{"formula": "Ca7Cu8ZnO16", "sg": "P4mm", "xc": "HSE06", "calculated E_gap [eV]": 2.27}
{"formula": "UW4Te11O48", "sg": "P-1", "xc": "r2SCANh", "calculated E_gap [eV]": 3.34}
{"formula": "K2CdO2", "sg": "Pbcn", "xc": "G0W0 with spin-orbit coupling", "calculated E_gap [eV]": 3.26}
{"formula": "Mg9Zn8Mn8O25", "sg": "I4/mmm", "xc": "HSE06", "calculated E_gap [eV]": 2.64}
{"formula": "MgIn10Se8S8", "sg": "R-3m", "xc": "HSE06", "calculated E_gap [eV]": 1.00}
{"formula": "CsHf12B16Bi7", "sg": "P3m1", "xc": "r2SCAN+rVV10", "calculated E_gap [eV]": 0.00}
{"formula": "BiRhWO6", "sg": "P3", "xc": "r2SCAN", "calculated E_gap [eV]": 1.48}
{"formula": "SrMgCl4", "sg": "I41/a", "xc": "HSE06", "calculated E_gap [eV]": 6.71}
{"formula": "LiGeO2F", "sg": "P2_1/m", "xc": "G0W0 with spin-orbit coupling", "calculated E_gap [eV]": 5.39}
{"formula": "GaTeBr", "sg": "Pnnm", "case": "start: r²SCAN", "xc": "GW (G0W0@r2SCAN)", "calculated E_gap [eV]": 3.35}
{"formula": "Pb15PtS32", "sg": "C2", "case": "spin polarisation off", "xc": "HSE06", "calculated E_gap [eV]": 0.80}
{"formula": "Cs2MgSnSe2S2", "sg": "P-42_1m", "xc": "r2SCAN+rVV10", "calculated E_gap [eV]": 2.53}
{"formula": "BiVO4", "sg": "Pbcn", "xc": "an optimally tuned hybrid with spin-orbit coupling", "calculated E_gap [eV]": 3.68}
{"formula": "BaSiN2", "sg": "R3", "xc": "r2SCAN", "calculated E_gap [eV]": 1.20, "measured": "BaSiN2 (Cmce): optical gap = 4.1 eV (roughly, at an unstated temperature)"}
{"formula": "Ba16GdSc14AlO40", "sg": "Pm", "xc": "HSE06", "calculated E_gap [eV]": 4.01}
{"formula": "La3Y2Ga3O12", "sg": "Ia-3d", "xc": "r2SCAN", "calculated E_gap [eV]": 3.74}